Calculated properties

According to DFT (LDA), SbFeO2F2 (C2/c) (+2% biaxial strain in the (100) plane, other dimensions held) has a net magnetization of 0.0 Bohr magnetons per atom.
At the DFT-r2SCAN level, the chromium cobalt arsenide CrCoAs (P-62m, No. 189) (remark: not the ground state) shows a net magnetization of 1.3 Bohr magnetons per atom.
At the DFT-PBEsol level, the vanadium nickel silicide VNiSi (F-43m, No. 216) (+1.5% biaxial strain in the (111) plane) shows a net magnetization of 0.3 Bohr magnetons per atom.
According to SCAN, the aluminum vanadium carbide AlVC2 (P3m1, No. 156) has a net magnetization of 0.0 Bohr magnetons per atom.
According to DFT-HSE06, ScGdCuO4 (Cmcm) has a net magnetization of 1.0 Bohr magnetons per atom.
In the lab, unstrained Sn2Co3S2 (shandite, R-3m) shows a saturation moment per atom of 0.1329 μB (magnetometry). At the DFT (LDA) level, shandite-type Sn2Co3S2 (-2% biaxial strain in the (11-20) plane) shows a net magnetization of 0.1 Bohr magnetons per atom.
At the DFT-PBE level, the titanium gallium oxide TiGaO3 (R3c, No. 161) shows a net magnetization of 0.2 Bohr magnetons per atom.
According to RPBE, the strontium zirconium ruthenium oxide Sr2ZrRuO6 (P4/mmm, No. 123) (at 2 GPa) (remark: doubtful) has a net magnetization of 0.2 Bohr magnetons per atom.
According to DFT-PBE, intermetallic RuFe (R-3m, No. 166) (remark: not the ground state) has a net magnetization of 1.0 Bohr magnetons per atom.
In the lab, unstrained CoPd (alloy, Fm-3m) shows a saturation moment per atom of 1.165 μB (magnetic induction). At the DFT-PBE level, intermetallic CoPd (P3m1, No. 156) (-1.2% uniaxial strain along [0001]) shows a net magnetization of 1.1 Bohr magnetons per atom.
According to DFT-r2SCAN, NaBe3FeF9 (P-6c2) has a net magnetization of 0.3 Bohr magnetons per atom.
According to DFT-r2SCAN, CoSrCO2 (P4/mmm, No. 123) has a net magnetization of 0.1 Bohr magnetons per atom.
At the rSCAN level, B2 MnNi (Pm-3m, No. 221) (+3% shear strain between [001] and [110]) shows a net magnetization of 2.4 Bohr magnetons per atom.
When unstrained HoB2 (P6/mmm) is measured, the saturation moment per atom is 3.003 μB (single crystal, 2 K, SQUID magnetization at 5 T along the easy axis). According to DFT-PBE, the holmium boride HoB2 (P6/mmm, No. 191) (+1% biaxial strain in the (0001) plane) has a net magnetization of 1.3 Bohr magnetons per atom.
According to AM05, the bismuth iron aluminum oxide BiFe2AlO6 (R3, No. 146) has a net magnetization of 0.0 Bohr magnetons per atom.
According to WC, the ruthenium nickel silicide RuNiSi (F-43m, No. 216) (on the lattice of CoNiSi) has a net magnetization of 0.0 Bohr magnetons per atom.